First-principles data

When Ba2O3H2 [No. 12] is calculated with r²SCAN, the shear modulus is 23 GPa and the elastic modulus is 61 GPa.
We ran r²SCAN on Mg2B2O5 [P-1] and found that its bulk modulus is 129 GPa.
When SnBa4S5 [No. 79] is calculated with r2SCAN+rVV10, the magnetic moment is 0.00 μ_B/atom.
When lithium metasilicate [No. 36] is calculated with r²SCAN, the shear modulus is 55 GPa and the elastic modulus is 135 GPa.
When NbTi5C3 [No. 12] is calculated with r²SCAN, the bulk modulus is 148 GPa.
We ran the RPA on the volume (on r2SCAN's orbitals) on vanadium monoxide [No. 59] and found that its RPA atomic volume is 9.82 Å3/atom. In the lab, VO (Fm-3m) shows a volume of 8.57 Å³/atom (diffraction).
We ran r2SCAN+rVV10 on CsTaP2O8 [No. 12] and found that its theoretical VBM–CBM gap is 4.01 eV.
We ran r2SCAN+rVV10 on the (100) Sn2CdBeP4 surface [No. 82] and found that its surface formation energy is 0.98 J/m².
When SiBCNH3Cl5 [No. 11] is calculated with diffusion Monte Carlo on cohesion (with LDA's fixed nodes), the DMC atomization energy per atom is 4.00 eV per atom.
We ran HSE06 on Al2CoF9 [No. 164] and found that its V/N is 12.4 Å3/atom.
We ran r2SCAN+U on Ti2VO4 [Fdd2] and found that its shear modulus is 86 GPa and its elastic modulus is 221 GPa.
We ran r²SCAN on the (112) CoTaSi surface [No. 62] (NSP calculation) and found that its surface formation energy is 2.77 J/m².
We ran optB86b-vdW on GaSI [No. 58] and found that its E_f is -0.56 eV per atom.
We ran HSE06 on AgNa4Cl5 [No. 71] and found that its theoretical minimum direct band gap is 4.73 eV and its theoretical energy gap including spin-orbit interaction is 4.26 eV.
We ran r²SCAN on Th2FeN3 [No. 71] and found that its largest atomic magnetic moment is 2.47 Bohr magnetons, its magnetic polarization J is 0.00 T, its absolute value of the spin polarization at E_F is 0.00 % and its lowest energy among non-FM spin configurations, referenced to FM is -68 meV per magnetic atom.
When the (102) FeMnGe2 surface [No. 4] is calculated with r²SCAN, the WF is 4.41 eV.
We ran HSE06 on tungsten dinitride [No. 181] and found that its theoretical VBM–CBM gap is 1.61 eV.
When fresnoite-type V3K2O8 is calculated with r2SCAN+U, the bulk modulus is 42 GPa.
We ran r2SCAN+rVV10 on AlZnSbTe [No. 31] and found that its shear modulus is 28 GPa and its elastic modulus is 72 GPa.
We ran r²SCAN on FeMn4Ge3 [No. 162] and found that its shear modulus is 60 GPa and its elastic modulus is 152 GPa.
We ran r²SCAN on iron trigallide [No. 136] and found that its magnetic moment is 0.00 μ_B/atom.
We ran r²SCAN on the (21-30) AlFeMn surface [No. 194] (remark: perhaps lowered by a distortion) and found that its surface formation energy is 2.05 J/m².
When inverse spinel nickel ferrite [No. 74] is calculated with DFT (HSE06), the HSE06 band gap before the G0W0 quasiparticle correction is 2.58 eV.
We ran GGA-PBEsol on the (100) Ga6Cr2Zr3 surface [No. 59] and found that its surface formation energy is 1.90 J/m².
When HgZnSe2 [R3m] is calculated with r2SCAN+rVV10, the shear modulus is 19 GPa and the elastic modulus is 51 GPa.
When Sr3AsN [No. 221] is calculated with r²SCAN, the E_f is -1.07 eV per atom.
When orthorhombic barium disilicide is calculated with r2SCAN+rVV10, the bulk modulus is 36 GPa. When it is measured, the bulk modulus is 27.9 GPa.
When magnesium hafnate [No. 148] is calculated with r²SCAN, the shear modulus is 82 GPa and the elastic modulus is 211 GPa.
We ran HSEsol on Cs2GeTe4 [No. 14] and found that its E_f is -0.67 eV per atom.
When the (001) surface of NdCI [C2/m] is calculated with r2SCAN+rVV10, the WF is 4.66 eV.
When MgSnP2 [I-42d] is calculated with the RPA on a second structure type (on r2SCAN's orbitals), the relative energy of the α-NaFeO2 structure type in the random-phase approximation is 187 meV/atom and the unsigned energy difference vs. the polymorph isostructural with α-NaFeO2 (RPA) is 187 meV/atom.
When Ni4MgCa [No. 216] is calculated with r²SCAN, the ρ is 5.93 g/cm^3, the energy above the lowest-energy combination of other phases is 7 meV/atom, the cohesive energy is 3.87 eV per atom and the total DOS at the Fermi energy is 0.71 per eV per atom.